First-principles data

compound & space group & case & lab value & method & calculated band gap [eV] \\
\hline
Zr$_2$NbRh$_2$ & Immm & at the lattice parameters of Zr$_2$NbCo$_2$ & - & DFT-PBEsol & 0.0 \\
TaCoSi & F$\bar{4}$3m & at the lattice parameters of WCoSi & - & r2SCAN+rVV10 & 1.5 \\
Ru$_2$Ir$_9$Co & P4/mmm & ε$_{biax}$ = +2.4% in the (001) plane & - & PBEsol+DMFT & 0.0 \\
Ba$_2$N$_6$BrCl & Pm & - & - & hybrid DFT (HSE06) & 5.4 \\
Cd$_3$Zn$_2$SSe$_4$ & R3m & - & - & hybrid DFT (HSE06) & 1.7 \\
Ti$_3$GaC & Pm$\bar{3}$m & ε$_{biax}$ = +3% in the (001) plane & - & PBEsol+SOC & 0.0 \\
SrAg$_2$GeS$_2$Se$_2$ & P2$_1$2$_1$2 & - & - & PBE0-1/3 & 2.5 \\
B1 MgSe & - & at 2 GPa & MgSe (zinc blende, F-43m) at ambient pressure: band gap = 4.05 eV (300 K) & B3PW91 & 3.1 \\
Ba$_2$Cu$_2$PAs & P$\bar{6}$m2 & - & - & WC+SOC & 0.0 \\
SrRu$_2$O$_6$ & P$\bar{3}$1m & - & band gap = 0.4 eV (single crystal, 10 K, Ru L3 RIXS) & PBEsol+DMFT & 0.0 \\
Hf$_3$Zr$_3$GaBi$_2$ & P$\bar{6}$2m & - & - & hybrid DFT (HSE06) & 0.0 \\
C$_2$H$_8$ClNOGe & P$\bar{1}$ & - & - & HSE06+D3 & 5.3 \\